Simulation summary

Ti3TaAl2C2 (space group P-3m1) | PET-MAD-S 1.6 (machine-learned potential) | shear modulus (Hill average) 112.2 GPa | Young's modulus (Hill average) 266.9 GPa | elastic constant C11 291.9 GPa | elastic constant C12 61.76 GPa | elastic constant C13 81.10 GPa | elastic constant C33 257.6 GPa
Sr2Zn3Al5 (space group P-4m2), -1.5% biaxial strain in the (110) plane | r2SCAN-L | energy relative to the unstrained cell 3.868 meV/atom | mean in-plane stress, positive in tension -1.810 GPa
SnAsSe2 (space group P2_1/m, no. 11) | DFT (PBEsol) | density of states within about 0.2 eV of the Fermi level 0.207 states/eV per atom
Co2Cu7 (space group P-31m) | EAM (force field) (remark: without LO-TO splitting) | top optical phonon 251 cm⁻¹
CH2ClI (space group Pna2_1, no. 33), +0.5% equibiaxial strain in (001) | PET-OMat-S+D3(BJ) (machine-learned potential) | energy relative to the unstrained cell 0.037 meV/atom | mean in-plane stress, positive in tension 0.049 GPa
MgLi2TiS4 (space group I-42m, no. 121) | r2SCAN-L | energy of formation -1.49 eV per atom
SeO3 (space group P-42_1c, no. 114) | rev-vdW-DF2 | calculated smallest direct gap 2.226 eV
Hf3VFe4 (space group P4/mmm, no. 123) | SevenNet-l3i5 (machine-learned potential) | volume 14.6 Å³ per atom
Ru3GaGe2 (space group P6/mmm, no. 191), P6/mmm ordering, 60% unlike pairs | DFT (PBEsol) | density of states within about 0.4 eV of the Fermi level 1.038 states/eV per atom
Ca2N2Br (space group C2/c, no. 15) | LAK (remark: doubtful: the average over energy may be far from the value at the Fermi level itself, and can even change the other way) | density of states within about 0.2 eV of the Fermi level 0.323 states/eV per atom
PtSeS (space group Pm, no. 6), Pm ordering, 46% unlike pairs | DFT-LDA (remark: doubtful: it includes the strain energy of another functional's geometry) | energy of formation -0.40 eV per atom
Pt12CoNi2 (space group I4/m, no. 87) | BEEF-vdW (remark: doubtful: it includes the strain energy of another functional's geometry) | energy of formation 0.01 eV per atom
Mo5Ni4 (space group I4/mmm, no. 139), uniaxial [110] strain of -2% | r2SCAN meta-GGA | volume 13.3 Å³ per atom
V2P (space group Pnma) | r2SCAN meta-GGA | energy of formation -0.86 eV per atom
CoPd2IrGe8 (space group C2, no. 5), pressure: 3 GPa | r2SCAN meta-GGA | calculated band gap 0.00 eV
ordered AuMg0.5Zn0.5 (space group P4/mmm, no. 123) | SevenNet-l3i5 (machine-learned potential) | lowest optical phonon at the zone centre (negative if imaginary) 52.86 cm⁻¹
Co6PtPd (space group P4/mmm, no. 123), uniaxial [110] strain of +1.2% | DFT-LDA | net moment 1.40 μB per atom
SrIr2Si2 (space group I4/mmm, no. 139), uniaxial [100] strain of -1.5% | HSEsol | density of states within about 0.2 eV of the Fermi level 0.205 states/eV per atom
CTe2 (space group P4_2/mnm, no. 136) | rVV10 (remark: doubtful: two programs disagree under rVV10) | calculated band gap 0.31 eV
ordered Si0.5Ge0.4Sn0.1 (space group Imm2, no. 44) | GFN1-xTB (tight binding) | shear modulus (Hill average) 35.23 GPa | Young's modulus (Hill average) 91.63 GPa | Poisson's ratio (Hill average) 0.300 | Vickers hardness (empirical estimate) 5.320 GPa | longitudinal speed of sound in a polycrystal 5.667 km/s | transverse speed of sound in a polycrystal 3.027 km/s
Hf3Cr2In3 (space group Immm, no. 71), FM spin arrangement | optB88-vdW (remark: doubtful: it includes the strain energy of another functional's geometry) | energy of formation 0.10 eV per atom
RhSn2 (space group Cmce, no. 64), +2% equibiaxial strain in (010) | DFT (PBEsol) | volume 20.7 Å³ per atom [measured: unstrained RhSn2 (I4/mcm): volume = 19.25 Å³/atom (diffraction)]
TiWNi2Si4 (space group P2/m) | DFT (PBEsol) | density of states within about 0.2 eV of the Fermi level 0.452 states/eV per atom
Zn3Sn3Se2Te4 (space group C2/m, no. 12) | PET-MAD-S 1.6 (machine-learned potential) (remark: doubtful: it relaxed to a cell whose proportions differ from the given one's by over 8%) | volume 27.6 Å³ per atom